Calculated properties

DFT (PBEsol) predicts that a (001) film of CdO (about 12 Å thick, with Mg for the outermost Cd) has a calculated smallest valence-to-conduction band gap at the same k-point of 1.402 eV.
DFT (r2SCAN) predicts that the (010) face of ordered Sr₀.₅Ca₀.₅Zn₂P₂ (C2/m, No. 12) (6.0 Å thick layer) has a calculated smallest valence-to-conduction band gap at the same k-point of 1.215 eV.
HSE06@PBE gives Al5P4As (Imm2) a calculated smallest valence-to-conduction band gap at the same k-point of 2.134 eV.
In experiments on InSe (P-6m2), the optical gap is 1.9 eV (film, 2 layers, 300 K, photoluminescence). HSEsol predicts that a sheet of epsilon-InSe (P-6m2) (1 layer) has a calculated smallest valence-to-conduction band gap at the same k-point of 2.478 eV.
HSE06@PBE gives the (112̄0) face of LiNbO₂ (P6₃/mmc, No. 194) (7.3 Å thick layer) a calculated smallest valence-to-conduction band gap at the same k-point of 0.887 eV.
PBE0@PBE gives the (100) surface of HfNbNO3 (P21) (9.9 Å film) a calculated smallest valence-to-conduction band gap at the same k-point of 4.810 eV.
hybrid DFT (HSE06) gives the (010) face of CdHgZnTe₃ (Imm2, No. 44) (9.0 Å thick layer) a calculated smallest valence-to-conduction band gap at the same k-point of 1.910 eV.
HSE06@PBE predicts that the (112̄0) face of Zn₃SSe₂ (P3m1, No. 156) (6.0 Å thick layer) has a calculated smallest valence-to-conduction band gap at the same k-point of 3.052 eV.
DFT (PBEsol) predicts that the (001) face of alpha-Ge (hydrogen-terminated film, 14.4 Å thick) has a calculated smallest valence-to-conduction band gap at the same k-point of 0.769 eV.
PBE+D4 gives ordered Mg₀.₅Cd₀.₅S₀.₅Se₀.₅ (R3m, No. 160) a calculated smallest valence-to-conduction band gap at the same k-point of 1.734 eV.
hybrid DFT (HSE06) gives a (001)-oriented slab of KCl (thickness ≈ 12 Å) a calculated smallest valence-to-conduction band gap at the same k-point of 6.237 eV.
As measured, BN (hexagonal (h-BN), P63/mmc) has a smallest direct gap of 6.45 eV (film, doped, 300 K, photocurrent excitation spectroscopy). PBE0 predicts that BN (P6̄m2, No. 187) has a calculated smallest valence-to-conduction band gap at the same k-point of 6.553 eV.